Crystal; Symmetry; Case; Method; Remark; top zone-centre optical mode [cm-1]; expt.
zinc metasilicate; #12; -; PBE; without LO-TO splitting; 879; -
HgLa2; #194; -; PET-OMAD-S (machine-learned potential); "doubtful: it relaxed to a cell whose proportions differ from the given one's by over 8%; without LO-TO splitting"; 97; -
WC-type molybdenum phosphide; -; under uniaxial strain of -2.4% in the [0001] direction; SevenNet-0 (machine-learned potential); without LO-TO splitting; 339; unstrained MoP (P-6m2): highest zone-centre phonon = 409 cm⁻¹ (single crystal, Raman at room temperature)
AgLuPF; #160; -; PBE+D3(BJ); without LO-TO splitting; 301; -
ZnLa; #221; -; PBEsol; without LO-TO splitting; 124; -
BC8 silicon; -; pressure: 4.5 GPa; PET-MAD-S 1.6 (machine-learned potential); without LO-TO splitting; 490; Si (diamond cubic, Fd-3m) at ambient pressure: highest zone-centre phonon = 520 cm⁻¹ (single crystal, micro-Raman)
Zn2PBr; #160; constrained to the Zn2AsBr lattice; PBE+D3(BJ); without LO-TO splitting; 351; -
platinum dialuminide; #123; -; MACE-MPA-0 (machine-learned potential); "doubtful: it relaxed to a cell whose proportions differ from the given one's by over 8%; without LO-TO splitting"; 336; -
ordered Ge0.25Si0.75; #156; (0001) plane strained biaxially by -3%; GFN1-xTB (tight binding); without LO-TO splitting; 485; Ge0.25Si0.75 (diamond-type random alloy, Fd-3m): highest zone-centre phonon = 502 cm⁻¹ (film, 300 K, Raman scattering)
aluminium sulfide; #9; constrained to the Ga2S3 lattice; PBE; without LO-TO splitting; 488; -
2H-gallium(III) phosphide; -; (10-10) plane strained biaxially by +2%; vdW-DF-cx; without LO-TO splitting; 348; unstrained GaP (zinc blende, F-43m): highest zone-centre phonon = 367.3 cm⁻¹ (300 K, Raman scattering)
Mn3RuS8; #148; -; PET-OMat-S (machine-learned potential); without LO-TO splitting; 402; -
molybdenum disulphide; -; two-dimensional crystal, ε_biax = +1% in plane; PBE; without LO-TO splitting; 453; -
V2MoNbO8; #47; -; MACE-MPA-0 (machine-learned potential); without LO-TO splitting; 716; -
cubic rhenium trioxide; -; under uniaxial strain of +2% in the [001] direction; PBE; without LO-TO splitting; 701; -
graphite (carbon); #194; +3% (0001) biaxial strain, out-of-plane dimension fixed; LDA; without LO-TO splitting; 1391; unstrained C (hexagonal graphite, P63/mmc): highest zone-centre phonon = 1588 cm⁻¹ (infrared spectroscopy)